First-principles data

Formula, Space group, Case, Functional, Remark, CBM depth below vacuum [eV], experiment
NaSrP, P-62m, "(10-10) surface plane, 13.3 Å film", PBEsol, -, 2.1, -
sinoite (disilicon dinitride oxide), -, "(110) surface plane, 18.7 Å film", PBE+D3(BJ), -, 2.7, -
NaSbSSe, R3m, "(11-20) surface, 10.2 Å film", PBE, -, 3.6, -
wurtzite CdS, P63mc, "(10-10) surface, 14.3 Å film", PBE, -, 4.5, CdS (P63mc): electron affinity 4.5 eV (approximate value)
GaAlB2N4, P3m1, "(11-20) surface, 7.2 Å film", PBEsol, -, 2.9, -
AgAlSSe, Cc, "(010) surface plane, 4.1 Å film", LDA, -, 3.9, -
zinc blende tin carbide, F-43m, "(110) surface plane, 5.4 Å film, hydrogen-capped", HSE06@PBE, -, 2.1, -
calcium nitride hydride, P-3m1, "(10-10) surface plane, 9.0 Å film", PBEsol, -, 1.3, -
CdSiAs2, R3m, "(11-20) surface, 4.1 Å film", PBE+D3(BJ), -, 4.2, "CdSiAs2 (chalcopyrite, I-42d): electron affinity 3.85 eV"
ordered Ge0.25Si0.75, R3m, "(11-20) surface plane, 5.8 Å film, hydrogen-capped", PBE, -, 3.2, -
Ga2AlP3, Imm2, "(010) surface plane, 17.5 Å film", PBE0@PBE, -, 3.8, -
tungsten disulfide, P63/mmc, "atomically thin sheet, 3 layers", LDA, -, 4.3, "WS2 (R3m): electron affinity 3.62 eV (film, 1 layer, inverse photoemission with UPS)"
ordered W0.5Mo0.5S2, Pmmn, "atomically thin sheet, 1 layer", PBE0@PBE, -, 3.4, -
MoSTe, Cm, "atomically thin sheet, 3 layers", rVV10, doubtful, 5.0, -
In2GaS3, -, atomically thin sheet, HSE06@PBE, -, 3.9, -
Ti2SnGeO8, Immm, "(001) surface plane, 9.8 Å film", r2SCAN, -, 5.6, -
zinc-blende TiC, F-43m, "(110) surface, 10.0 Å film", PBEsol, -, 3.4, -
Cd4IBr5Cl2, -, atomically thin sheet, r²SCAN+D3(BJ), doubtful, 3.6, -
rock-salt BaSe, Fm-3m, "(001) surface, 9.9 Å film", TPSS, -, 2.2, "BaSe (cubic, Fm-3m): electron affinity 0.95 eV (298 K)"
rhombohedral aluminum carbide, -, "(11-20) surface plane, 6.7 Å film", PBE, -, 3.3, -
NaInTe2, I4/mcm, "(101) surface plane, 10.8 Å film", PBE0@PBE, -, 3.5, -
molybdenum trioxide, -, "Ta atom occupying a Mo lattice site in a sheet, 25% Ta", PBE, doubtful, 8.0, -
ordered Sc0.25Al0.75N, P3m1, "(11-20) surface plane, 8.0 Å film", HSE06, -, 2.1, -
WMo2Re2S10, Cm, "sheet, 2 layers", PBE+D3(BJ), doubtful, 4.5, -